First-principles data

* TiCo4Al3 (space group I4/mmm, #139), under 3 GPa: r2SCAN cell volume per atom 11.5 Å³ per atom
* Pd2AuBi4 (space group R-3m, #166): LAK (remark: doubtful: it includes the strain energy of another functional's geometry) formation energy per atom -0.02 eV/atom
* Pt6ZnSb (space group P4/mmm), +2.4% biaxial strain in the (001) plane: PBEsol theoretical bandgap 0.00 eV
* Eu3SnZnTe5 (space group R3m, #160), (0001)-plane biaxial strain: -1.5%: PBEsol (remark: doubtful: the average over energy may be far from the value at the Fermi level itself, and can even change the other way) DOS near E_F (about ±0.2 eV) 1.265 states/eV per atom, spin polarization near E_F 92.19 %
* InAlSe2 (space group R-3m, #166): WC (remark: doubtful: it includes the strain energy of another functional's geometry) formation energy per atom -0.61 eV/atom
* KMnBr6 (space group R-3, #148): r²SCAN+SOC DOS near E_F (about ±0.2 eV) 0.997 states/eV per atom, largest on-site spin moment 3.224 μB, largest magnitude of the atomic orbital moment μ_L 0.043 μB
* FeNbF6 (space group Fm-3m, #225), FM spin arrangement: PBEsol a-axis length 7.990 Å, density 3.421 g/cm3, mean distance to the closest neighbouring atom 1.969 Å
* CrMo3 (space group Fm-3m, #225), under 5 GPa: vdW-DF2 (remark: doubtful) average Fermi velocity 3.392 10⁵ m/s
* beta-CuCNS (space group R3m, #160), (10-10)-plane biaxial strain: -2%: HSE06 cell volume per atom 17.8 Å³ per atom; vs experiment: unstrained CuCNS (Pbca): volume 16.53 Å³/atom (diffraction)
* Co3Zn (space group Imm2, #44): PBEsol DOS near E_F (about ±0.2 eV) 1.114 states/eV per atom, average Fermi velocity 2.228 10⁵ m/s, spin polarization near E_F -60.43 %, largest on-site spin moment 1.475 μB
* Zn2HgS2Te (space group I-4m2, #119): HSE06 (remark: doubtful: it includes the strain energy of another functional's geometry) formation energy per atom -0.54 eV/atom
* high-temperature hexagonal barium aluminate, (0001)-plane biaxial strain: -1.2%: rigid-ion Morse (force field) total energy per atom referenced to zero strain 2.318 meV atom⁻¹, mean in-plane stress (negative in compression) -2.139 GPa
* HfTiZr2O2 (space group P1, #1), under 3 GPa: HSE06 DOS near E_F (about ±0.4 eV) 0.242 states/eV per atom
* Mg2Ni2Si3 (space group C2/m, #12): r2SCAN theoretical bandgap 0.00 eV
* TiW2TaC4 (space group P2/m): PBEsol DOS near E_F (about ±0.2 eV) 0.347 states/eV per atom
* H4CrO2Cl2 (space group C2/m), spins parallel: HSE06 largest on-site spin moment 3.700 μB
* UFeGa5 (space group I4/mmm): PET-OMat-S (machine-learned potential) cell volume per atom 17.4 Å³ per atom
* MnPt5Sb (space group P4/mmm, #123): r2SCAN compression modulus 196 GPa
* manganese(II) iodide (space group C2/m, #12): r²SCAN+D3(BJ) (remark: doubtful) m_e* 1.28 m_0
* InGa3BP5 (space group R3m, #160), (11-20)-plane biaxial strain: -2.25%: MACE-MPA-0 (machine-learned potential) cell volume per atom 19.6 Å³ per atom
* BiS (space group P-3m1), +2.4% shear strain between [1-100] and [0001]: r2SCAN (remark: doubtful) DOS near E_F (about ±0.4 eV) 0.136 states/eV per atom
* Pd6Mg2B (space group Fm-3m, #225): PBEsol theoretical bandgap 0.00 eV
* Sn3Br2I4 (space group P-3m1), at 2 GPa: evGW0@PBEsol theoretical lowest direct bandgap 2.301 eV
* In2AlP3 (space group C2/m): PBEsol mean distance between the phosphorus site and the 8 closest atoms 2.844 Å
* AgZn2GaO4 (space group I-42m, #121): HSEsol theoretical bandgap 1.50 eV
* ScHfTaO6 (space group P-31c, #163), (0001)-plane biaxial strain: -1.5%: PET-OMat-S (machine-learned potential) cell volume per atom 12.2 Å³ per atom
* C12H30I4N2 (space group C2/m), at 3 GPa: WC m_e* 1.23 m_0
* Co3Al2 (space group R-3m, #166), +1.6% uniaxial deformation along [0001]: MACE-MPA-0 (machine-learned potential) total energy per atom referenced to zero strain 2.518 meV atom⁻¹, tension-positive uniaxial stress 3.880 GPa
* Hf3GeN (space group Cmcm, #63): r²SCAN-L theoretical bandgap 0.00 eV
* Ca2Hf2S3O3 (space group Fmm2, #42), in the unit cell of Ca2Ti2S3O3: GW (G₀W₀@r²SCAN) theoretical lowest direct bandgap 3.596 eV
* iron distannide (space group Fddd, #70), spin-unpolarized: r2SCAN DOS near E_F (about ±0.4 eV) 0.955 states/eV per atom
* Cs2TlAs (space group Amm2, #38): WC formation energy per atom -0.31 eV/atom